Experimentally, SrCd2Sb2 (P-3m1) has a = 4.709, c = 7.822 Å (diffraction). With revTPSS, we obtain for SrCd2Sb2 [P-3m1] a lattice constant a of 4.727 Å and a lattice constant c of 7.787 Å.
Calculations on SrCaZn [P4/nmm] with r²SCAN yield a states at the Fermi level per eV per atom of its element (Sr 4d) of 0.58, a states at the Fermi level per eV per atom of its element (Ca 3d) of 0.62 and a states at the Fermi level per eV per atom of its element (Zn 3d) of 0.005.
Calculations on Sc0.7Y0.3O1.5 in contact with 4H-SiC with r²SCAN (remark: a learned potential made the glass) yield an insulator density of 4.107 g/cm³ and an insulator's optical permittivity of 4.063.
With r²SCAN, we obtain for CsV3F9 [P6/mmm] a Curie temperature of 122 K, a mean field temperature of 178 K, a Curie Weiss temperature of 178 K, a magnon bandwidth of 64 meV, a spin wave stiffness of 90 meV Å² and an exchange stiffness of 1.3 pJ/m.